Calculated properties

cadmium iron sulfide (CdFe2S4) in I-4
functional: r2SCAN
calculated band gap: 0.93 eV

Cu2Sb (dicopper antimonide) in P4/nmm
functional: r2SCAN+rVV10
calculated band gap: 0.00 eV
lab value: band gap 0 eV (a metal, no gap)

YAl3N4 in Cm
functional: GW (G₀W₀@HSE06)
calculated band gap: 4.42 eV

FeSb2O4 in P42/mbc
functional: r2SCAN+U+rVV10
calculated band gap: 1.42 eV

Tl3In2O5(OH)5 in Pmn21
functional: HSE06
calculated band gap: 1.85 eV

LaF (lanthanum monofluoride) in P-3m1
functional: r2SCAN
calculated band gap: 0.29 eV

neodymium copper oxide (Nd2Cu2O5) in Pbam
functional: HSE06
remark: 4f levels left out
calculated band gap: 3.19 eV

Li4Si3B4F28 in I-43m
functional: HSE06
calculated band gap: 9.61 eV

γ-triphosphorus pentanitride
functional: HSE06
calculated band gap: 4.13 eV
lab value: P3N5 (amorphous): optical gap 5.1 eV (film, approximate value)

LiCdBi in F-43m
functional: r2SCAN+D4
calculated band gap: 0.00 eV

Nb4Mn6NiBe in P-3m1
functional: PBEsol
calculated band gap: 0.00 eV

AlBeAsTe in Pmn2_1
functional: HSE06
calculated band gap: 2.28 eV

Ru2WO6 in P42/mnm
functional: HSE06
calculated band gap: 0.97 eV

GeTe in R3m
functional: HSE06
calculated band gap: 0.00 eV
lab value: GeTe (amorphous): optical gap 0.5 eV (300 K, photon energy where absorption coefficient is 100 cm-1, optical absorption)

magnesium nickel arsenide (MgNi5As4) in P-3m1
functional: r2SCAN+rVV10
calculated band gap: 0.00 eV

lutetium molybdenum oxide (Lu2MoO5) in P2/m
functional: r2SCAN
calculated band gap: 0.71 eV